According to LDA, VRuCuAu (space group Pmmm, no. 47) has a net magnetization of 0.21 Bohr magnetons per atom. According to HSE06, 2H-silver gallium oxide (space group P63/mmc, no. 194) has a theoretical bandgap energy of 2.08 eV. As measured, AgGaO2 (3-layer polytype, R-3m) has a band gap of 2.5 eV (powder, diffuse reflectance). According to rVV10, HfSnS2Se2 (space group Cm, no. 8) has an average volume per atom of 25.3 Å³ per atom. At the PET-OMAD-S (machine-learned potential) level, Ru2Ge (space group P-62m) shows an elastic stiffness constant C44 of 106.0 GPa, a Poisson's ratio (Voigt–Reuss–Hill average) of 0.352, a v_L (polycrystal) of 5.593 km/s, a shear sound speed (polycrystalline) of 2.672 km/s and a Debye characteristic temperature from elastic data of 371.0 K. According to LDA, Al3As2P (space group P3m1, no. 156) has an E_form of -0.51 eV atom⁻¹. At the r²SCAN+D3(BJ)-ATM level, CaGaAsO (space group P63mc) (on the lattice of CaAlAsO) shows a frequency of the lowest Γ-point optical mode (negative values denote imaginary frequencies) of 63.75 1/cm, a ⟨ε_∞⟩ of 6.910, a direction-averaged n(0) of 2.629 and a signed birefringence (n_ε − n_ω) of -0.568. At the PET-OMAD-S (machine-learned potential) level, VTiSiC3 (space group P3m1, no. 156) (sheared by +1.2% between the [11-20] and [1-100] axes) shows an energy difference ΔE with respect to the unstrained lattice of 0.481 meV atom⁻¹ and a σ_shear of 1.133 GPa. According to r2SCAN, MoNi6Zn (space group P4/mmm, no. 123) (same cell size and shape as MoPd6Zn) has a frequency of the lowest Γ-point optical mode (negative values denote imaginary frequencies) of 41.55 1/cm. At the HSE06 level, CsO4I (space group F-43m) (remark: doubtful: two programs disagree under PBEsol) shows an E_form of -0.63 eV atom⁻¹. At the WC level, BaSrCrTaO6 (space group F-43m, no. 216) (remark: not the ground state) shows a maximum local spin moment of 2.564 μ_B. At the SevenNet-0 (machine-learned potential) level, LuTaO4 (space group Cmcm) shows an incompressibility of 69 GPa. According to r2SCAN, Ni2PdSe4 (space group Cmmm) has a density of electronic states g(E) within roughly 0.4 eV on either side of the Fermi level of 0.619 states/eV per atom and a Γ-point frequency of the computational cell's topmost phonon branch of 244.0 1/cm. According to HSE06, MoNi2Al (space group P4/mmm, no. 123) has an average volume per atom of 12.1 Å³ per atom. At the PBEsol level, CsRbSb2STe3 (space group P1) shows a directional harmonic mean hole mass ⟨1/m_h*⟩⁻¹ of 1.446 m0, an arithmetic mean of the Voigt and Reuss shear moduli of 5.01 GPa, an isotropic Young's modulus in the Voigt–Reuss–Hill (VRH) scheme of 13.02 GPa, a Γ-point frequency of the computational cell's topmost phonon branch of 334.4 1/cm, an energy of mixing ΔE_mix (reference states: Rb2Sb2STe3 and Cs2Sb2STe3, both in space group P1) of -0.088 meV atom⁻¹ and a Poisson's ratio (Voigt–Reuss–Hill average) of 0.298. According to MACE-MPA-0 (machine-learned potential), In4SiGe3O14 (space group R-3m) has an E_form of -1.90 eV atom⁻¹. According to r2SCAN, Ni2In (space group Fd-3m, no. 227) (remark: doubtful) has a bulk resistivity at room temperature of 31.1 μΩ cm. At the SevenNet-l3i5 (machine-learned potential) level, CsK2Br3 (space group I4/mmm, no. 139) shows an arithmetic mean of the Voigt and Reuss shear moduli of 3.99 GPa, an isotropic Young's modulus in the Voigt–Reuss–Hill (VRH) scheme of 10.74 GPa, an E − E(P-3m1) of 18.70 meV atom⁻¹, a Poisson's ratio (Voigt–Reuss–Hill average) of 0.346, a v_L (polycrystal) of 2.410 km/s and a shear sound speed (polycrystalline) of 1.170 km/s. According to PET-OMAD-S+D3(BJ) (machine-learned potential), Bi3SbS4Br4 (space group P1) has an arithmetic mean of the Voigt and Reuss shear moduli of 18.01 GPa, an isotropic Young's modulus in the Voigt–Reuss–Hill (VRH) scheme of 46.28 GPa, a Γ-point frequency of the computational cell's topmost phonon branch of 306.2 1/cm, an energy of mixing ΔE_mix (reference states: SbSBr and BiSBr, both in space group C2/m) of -2.526 meV atom⁻¹ and a Poisson's ratio (Voigt–Reuss–Hill average) of 0.285. According to PBEsol, CaSn2Se3 (space group I4/mmm, no. 139) has an average volume per atom of 26.2 Å³ per atom. According to rMS-RPBEl, antiperovskite Ni3InN has a density of electronic states g(E) within roughly 0.2 eV on either side of the Fermi level of 0.355 states/eV per atom. At the r2SCAN level, Li4AgAu3Te4 (space group C2/m, no. 12) (remark: doubtful: it relaxed to a cell whose proportions differ from the given one's by over 8%) shows a directional harmonic mean hole mass ⟨1/m_h*⟩⁻¹ of 0.538 m0. At the PET-MAD-S 1.6 (machine-learned potential) level, Cd3Sn3Se2Te4 (space group C2/m, no. 12) shows an average volume per atom of 28.6 Å³ per atom. At the HSE06 level, Pt2Rh3Al5 (space group P4/mmm, no. 123) shows a density of electronic states g(E) within roughly 0.2 eV on either side of the Fermi level of 0.334 states/eV per atom. At the r2SCAN level, Nb4AuC2S (space group P-6m2) shows a phonon-limited in-plane resistivity ρ_ab at room temperature of 38.92 μΩ cm, a phonon contribution to the c-axis resistivity at room temperature of 76.08 μΩ cm, an EPC constant λ of 0.538 and an electron mean free path at room temperature of 4.108 nm.